Computed values

DD-r²SCANH gives an Al substitutional on Sn in SnFrBr₃ in Pm3̄m, cubic (25% Al) (remark: doubtful) a computed widest DOS gap near the Fermi level E_F of 0.684 eV, a M_tot per cell of 0.500 μB and a maximum spin magnetic moment on a single atom of 0.127 μB.
In experiments on Nb3LiO8 (P21/c), the band gap is 3.76 eV (powder, diffuse reflectance). HSE06 gives Nb₃LiO₈ in Cm, monoclinic a computed widest DOS gap near the Fermi level E_F of 3.819 eV and a computed energy separation between the highest filled and lowest empty states of 3.819 eV.
HSE06 gives neutral Mg on the Zn site (site 2 of 3) in Zn₃HgMgTe₅ in Cm, monoclinic (30-atom cell) a computed widest DOS gap near the Fermi level E_F of 1.413 eV and a computed energy separation between the highest filled and lowest empty states of 1.413 eV.
mTASK gives a S substitutional on Se (site 3 of 5) in Sn₂Pb₈Se₅Te₅ in P1, triclinic (1 in 10) a computed widest DOS gap near the Fermi level E_F of 1.168 eV and a computed energy separation between the highest filled and lowest empty states of 1.168 eV.
In the lab, Mg2GeO4 (spinel, Fd-3m) shows an optical gap of 5.1 eV (film, spectroscopic ellipsometry). BLYP gives a Se substitutional on O in γ-Mg₂GeO₄ (1 in 32) a computed widest DOS gap near the Fermi level E_F of 1.825 eV and a computed energy separation between the highest filled and lowest empty states of 1.825 eV.
HSE06 predicts that an As substitutional on Si in Ge₇Si in P2₁/m, monoclinic (1 in 6) has a computed widest DOS gap near the Fermi level E_F of 0.323 eV and a computed energy separation between the highest filled and lowest empty states of 0.000 eV.
vdW-DF3-opt2 gives a Si substitutional on As in AlB₂PAs₂ in Imm2, orthorhombic (1 in 18) a computed widest DOS gap near the Fermi level E_F of 0.543 eV and a computed energy separation between the highest filled and lowest empty states of 0.000 eV.
As measured, SnSr2O4 (Cmce) has an optical gap of 4.6 eV (roughly, at an unstated temperature, by optical absorption). DD-RSH-CAM gives SnSr₂O₄ in Cmce, orthorhombic a computed widest DOS gap near the Fermi level E_F of 6.258 eV and a computed energy separation between the highest filled and lowest empty states of 6.258 eV.
HSE06 gives FeB₂O₄ in C2/c, monoclinic (remark: not the ground state) a computed widest DOS gap near the Fermi level E_F of 2.928 eV, a computed energy separation between the highest filled and lowest empty states of 2.928 eV and a maximum spin magnetic moment on a single atom of 3.633 μB.
GAM predicts that a Te substitutional on S (site 2 of 6) in Cd₇S₆Se in R3m, rhombohedral (1 in 18) has a computed widest DOS gap near the Fermi level E_F of 1.024 eV and a computed energy separation between the highest filled and lowest empty states of 1.024 eV.
HSE06 gives a neutral vacancy on the S sublattice in Ga₂S₂Se in I4₁md, tetragonal (40-atom cell) a computed widest DOS gap near the Fermi level E_F of 2.797 eV and a computed energy separation between the highest filled and lowest empty states of 2.797 eV.
HSE06 gives a Cl substitutional on Se (site 1 of 2) in ZnBeSe₂ in Pna2₁, orthorhombic (1 in 16) a computed widest DOS gap near the Fermi level E_F of 1.615 eV, a computed energy separation between the highest filled and lowest empty states of 0.701 eV, a M_tot per cell of 1 μB and a maximum spin magnetic moment on a single atom of 0.141 μB.
optB88-vdW gives Al substituting for Sn in CaSn2S3 in I4/mmm (1 in 10) a computed widest DOS gap near the Fermi level E_F of 0.403 eV and a computed energy separation between the highest filled and lowest empty states of 0.000 eV.
DD-RSH-CAM predicts that a neutral vacancy on the Zn sublattice in ZnHgMg₂Te₄ in P3m1, trigonal (32-atom cell) has a computed widest DOS gap near the Fermi level E_F of 0.997 eV, a computed energy separation between the highest filled and lowest empty states of 0.190 eV, a M_tot per cell of 2 μB and a maximum spin magnetic moment on a single atom of 0.427 μB.
HSE12 gives CaIn2As2O7 in R32 a computed widest DOS gap near the Fermi level E_F of 4.645 eV, a computed energy separation between the highest filled and lowest empty states of 4.645 eV, a Hill-averaged shear modulus G_H of 13.71 GPa, a Hill-averaged Young's modulus of 38.00 GPa, a stiffness matrix element C11 of 110.5 GPa and a stiffness matrix element C12 of 73.16 GPa.
Experiment gives LiLa2RuO6 (P21/c) an ordered moment of 2.2 μB (for Ru, give or take 0.2, by neutron diffraction). HSE06 predicts that LiLa2RuO6 in P21/c (remark: not the ground state) has a computed widest DOS gap near the Fermi level E_F of 2.271 eV, a computed energy separation between the highest filled and lowest empty states of 2.271 eV and a maximum spin magnetic moment on a single atom of 1.833 μB.